Computed values

At the TPSS level, Nb$_2$O$_5$ (Pbam) (remark: doubtful: it includes the strain energy of another functional's geometry) shows an energy relative to the I4/mmm structure of -56.18 meV/atom. At the DFT (PBEsol) level, CaAl$_2$Ge$_2$ (P$\bar{3}$m1) shows a density of 3.757 g/cm³, a mean distance to the nearest neighbour of 2.629 Å, a lattice constant a of 4.164 Å, a lattice constant c of 7.042 Å and a mean distance from the Ge site to its 4 nearest neighbours of 2.555 Å. When CaAl2Ge2 (P-3m1) is measured, a = 4.175, c = 7.173 Å (powder, X-ray diffraction). According to DFT (PBE), RhCuAl$_2$ (P4/mmm) (-1% equibiaxial strain in (001)) has a density of states within about 0.2 eV of the Fermi level of 0.296 states/eV per atom, a mean Fermi velocity of 7.254 10⁵ m/s, an energy relative to the unstrained cell of 1.316 meV/atom and a mean in-plane stress, positive in tension of -1.675 GPa. At the SevenNet-l3i5 (machine-learned potential) level, NbCd (Pmma) shows a volume of 19.1 Å³ per atom. According to DFT (PBEsol), Ag$_2$S (P4$_3$2$_1$2) has a density of states within about 0.4 eV of the Fermi level of 0.173 states/eV per atom and a highest zone-centre vibration of the computed cell of 279.6 cm⁻¹. At the GFN1-xTB (tight binding) level, HfSi2N4 (R3m) shows a mean electron mass of 2.78 electron masses. At the SevenNet-0+D3(BJ) (machine-learned potential) level, MgZn3O4 (Cm) (Cm order with 46% unlike pairs) shows an energy of formation of -1.80 eV per atom. At the vdW-DF-cx level, InGaAl2Se6 (Cm, no. 8) (remark: doubtful: it includes the strain energy of another functional's geometry) shows an energy of formation of -0.65 eV per atom. According to PET-OMAD-S (machine-learned potential), NaLaHfSnO$_6$ (I$\bar{4}$) ([110] axis strained by +1.6%, remaining dimensions unchanged) has an energy relative to the unstrained cell of 2.364 meV/atom and a uniaxial stress, positive in tension of 3.405 GPa. According to DFT (PBEsol), a freestanding sheet of TiS$_2$ has a lowest optical phonon at the zone centre (negative if imaginary) of 181.0 cm⁻¹. At the DFT (PBE) level, Mo$_2$Ti$_2$CN (Pm) shows a density of 7.043 g/cm³, a mean distance to the nearest neighbour of 2.087 Å, a lattice constant a of 4.730 Å, a lattice constant b of 2.975 Å, a lattice constant c of 5.256 Å and a β of the conventional cell of 90.00 °. At the DFT (PBE) level, Nd$_2$OsFe$_6$Ge$_4$ (R$\bar{3}$m) shows a lattice constant a of 3.895 Å and a lattice constant c of 53.36 Å.